DFT-r2SCAN run on La₅PdCu₂ in I4/mcm, #140 finished: magnitude of CQ(Cu) = 29.0 MHz, highest Cu NQR frequency = 14.7 MHz
r²SCAN+rVV10 run on Ba₂ZnSb in Amm2, #38 finished: magnitude of CQ(Sb) = 145 MHz, highest Sb NQR frequency = 41.4 MHz
r²SCAN+U run on Rb₂Ni₃RhF₁₂ in R-3m, #166 finished: magnitude of CQ(Ni) = 11.4 MHz, highest Ni NQR frequency = 5.75 MHz, EFG Vzz (Rh) = -4.77 ×10²¹ V/m², η of the EFG at Rh = 0.00
DFT-r2SCAN run on CaCuAg in P2₁/c, #14 finished: magnitude of CQ(Cu) = 19.4 MHz, highest Cu NQR frequency = 10.7 MHz, EFG Vzz (Ag) = 6.43 ×10²¹ V/m², η of the EFG at Ag = 0.60
r²SCAN+U run on Egyptian blue (CaCuSi₄O₁₀) finished: magnitude of CQ(Cu) = 44.0 MHz, highest Cu NQR frequency = 22.0 MHz, EFG Vzz (Si) = -3.08 ×10²¹ V/m², η of the EFG at Si = 0.32
DFT-r2SCAN run on SrPdS₂ in Cmcm, #63 finished: magnitude of CQ(S) = 20.4 MHz, highest S NQR frequency = 10.3 MHz
DFT-r2SCAN run on Ba₂Sr₃Zn₇ in P-62m, #189 finished: magnitude of CQ(Sr) = 29.7 MHz, highest Sr NQR frequency = 4.79 MHz
r²SCAN+rVV10 run on BaSrAsBr in R3m, #160 finished: magnitude of CQ(Sr) = 30.3 MHz, highest Sr NQR frequency = 5.05 MHz, EFG Vzz (As) = 3.61 ×10²¹ V/m², η of the EFG at As = 0.00, magnitude of CQ(As) = 27.1 MHz, highest As NQR frequency = 13.6 MHz
DFT-r2SCAN run on Y3MgNi2 in P4/mmm finished: magnitude of CQ(Ni) = 1.87 MHz, highest Ni NQR frequency = 0.934 MHz
DFT-r2SCAN run on La2Ni4Ga3Ge in P-4m2 finished: magnitude of CQ(Ge) = 33.2 MHz, highest Ge NQR frequency = 5.53 MHz
r²SCAN+U+rVV10 run on CrGe₂F₆ in C2/c, #15 finished: magnitude of CQ(Ge) = 93.5 MHz, highest Ge NQR frequency = 15.4 MHz
DFT-r2SCAN run on Hf2Ni6Ga in P-3m1 finished: magnitude of CQ(Ni) = 9.24 MHz, highest Ni NQR frequency = 5.12 MHz, EFG Vzz (Ga) = -5.85 ×10²¹ V/m², η of the EFG at Ga = 0.00, magnitude of CQ(Ga) = 24.2 MHz, highest Ga NQR frequency = 12.1 MHz
DFT-r2SCAN run on MgRu₂Al₂ in P4/mbm, #127 finished: magnitude of CQ(Ru) = 77.0 MHz, highest Ru NQR frequency = 23.1 MHz, EFG Vzz (Al) = -0.58 ×10²¹ V/m², η of the EFG at Al = 0.48, magnitude of CQ(Al) = 2.04 MHz, highest Al NQR frequency = 0.587 MHz
r²SCAN+rVV10 run on C₇H₆CuIN₄ in P-1, #2 finished: magnitude of CQ(I) = 436 MHz, highest I NQR frequency = 127 MHz
DFT-r2SCAN run on KNbO3 in Amm2 finished: magnitude of CQ(Nb) = 27.3 MHz, highest Nb NQR frequency = 4.34 MHz; vs measured: quadrupole coupling 23.1 MHz (for Nb, for ⁹³Nb)
DFT-r2SCAN run on NiAs-type barium oxide finished: magnitude of CQ(O) = 0.066 MHz, highest O NQR frequency = 0.020 MHz
DFT-r2SCAN run on MgNiGe in I4/mmm, #139 finished: magnitude of CQ(Ni) = 6.46 MHz, highest Ni NQR frequency = 3.36 MHz, EFG Vzz (Ge) = 0.73 ×10²¹ V/m², η of the EFG at Ge = 0.00, magnitude of CQ(Ge) = 3.44 MHz, highest Ge NQR frequency = 0.574 MHz
DFT-r2SCAN run on Rh₂WIn in P4/mmm, #123 finished: magnitude of CQ(In) = 87.1 MHz, highest In NQR frequency = 14.5 MHz
DFT-r2SCAN run on lanthanum fluorosulfide (LaSF) in P4/nmm, #129 finished: magnitude of CQ(S) = 4.00 MHz, highest S NQR frequency = 2.00 MHz, EFG Vzz (F) = 0.99 ×10²¹ V/m², η of the EFG at F = 0.00
DFT-r2SCAN run on CsBi(SeO₄)₂ in R-3, #148 finished: magnitude of CQ(Bi) = 28.7 MHz, highest Bi NQR frequency = 4.78 MHz, EFG Vzz (Se) = -6.32 ×10²¹ V/m², η of the EFG at Se = 0.00
DFT-r2SCAN run on Sr₄Au₃Bi in I4/mmm, #139 finished: magnitude of CQ(Bi) = 87.3 MHz, highest Bi NQR frequency = 14.6 MHz
DFT-r2SCAN run on GdCuS₂ in P2₁/c, #14 finished: magnitude of CQ(Cu) = 7.58 MHz, highest Cu NQR frequency = 3.92 MHz
DFT-r2SCAN run on KGe₂N₃ in Cmc2₁, #36 finished: magnitude of CQ(Ge) = 36.5 MHz, highest Ge NQR frequency = 6.05 MHz
DFT-r2SCAN run on sodium tetrachloropalladate (Na₂PdCl₄) in P4/ncc, #130 finished: magnitude of CQ(Cl) = 33.8 MHz, highest Cl NQR frequency = 16.9 MHz